Calculated properties

as-grown cubic BN with 10^19.3 cm⁻³ Be doping (growth conditions: 1700 °C, anion share 1); r²SCAN (remark: in holes, at the solubility limit); base-10 logarithm of the doping limit per cm³: 19.56
K$_2$CdSiO$_4$ [I$\bar{4}$, no. 82]; HSE06; theoretical smallest valence-to-conduction band separation at the same k-point: 4.82 eV
Pb$_2$CdF$_6$ [P$\bar{3}$m1, no. 164]; r2SCAN; volume per atom: 16 Å³ per atom
aluminum arsenate [Pnma, no. 62]; r2SCAN; volume per atom: 11 Å³ per atom [experimental value: AlAsO4 (P3121): volume 13.66 Å³/atom (diffraction)]
ThRh [Cmcm], (010) surface; r2SCAN; electron work function: 3.9 eV
HfO$_2$ in the polar orthorhombic phase after addition of 1 La, 1 O and 1 Ta and removal of 2 Hf (q = −2, structure 688733); PBEsol; energy relative to the initial configuration: -0.25 eV
rubidium aluminum molybdate [P$\bar{3}$m1, no. 164]; r2SCAN; theoretical density: 3.58 g/cc; ΔE vs. competing phases: -19 meV atom⁻¹; E$_{coh}$ per atom: 5.64 eV/atom
Si: silicon with 1 B and 2 P added, and 2 Si removed, in charge state +1, structure 822b4d; r2SCAN; energy relative to the initial configuration: -0.58 eV
CaThCu$_2$Si$_2$ [P$\bar{3}$m1, no. 164]; r2SCAN; net spin moment: 0.0 Bohr magnetons per atom
Nb$_3$BrCl$_6$ [I4/mmm, no. 139]; r²SCAN+rVV10; net spin moment: 0.0 Bohr magnetons per atom
Rb$_9$I$_7$ [Fm$\bar{3}$m, no. 225]; r²SCAN+rVV10; volume per atom: 53 Å³ per atom
Zr$_2$Br$_6$Cl [C2/m, no. 12]; vdW-DF-cx; volume per atom: 31 Å³ per atom